Calculated properties

With PBE, we obtain for GeSi₂O₆ in C2 (ε_biax = -0.75% in the (100) plane) a mean atomic volume of 13.5 Å3/atom.
With PET-MAD-S 1.6 (machine-learned potential), we obtain for IrPtGa6 in P-6m2 (at 4 GPa) a mean atomic volume of 15.8 Å3/atom.
Calculations on Co in Fm-3m with PBEsol yield a mean atomic volume of 10.4 Å3/atom. Measurements on Co (Fm-3m) find a volume of 11.13 Å³/atom (291 K, diffraction).
Calculations on HfTa₃Si₄ in Pmm2 with LDA yield a mean atomic volume of 15.6 Å3/atom.
With PBEsol, we obtain for Sb₂FeGaO₆ in R3 (ε_biax = -3% in the (0001) plane) a mean atomic volume of 11.9 Å3/atom.
With GFN1-xTB (tight binding), we obtain for In₆P₅As in C222 (ε_biax = -2.4% in the (001) plane) a mean atomic volume of 26.3 Å3/atom.
Calculations on face-centered cubic gold with revPBE yield a mean atomic volume of 18.3 Å3/atom. Measurements on it find a volume of 16.88 Å³/atom (293 K, diffraction).
Calculations on AgAu₂N in P4/mmm (ε_biax = +0.5% in the (001) plane) with PET-OMat-S (machine-learned potential) yield a mean atomic volume of 20.5 Å3/atom.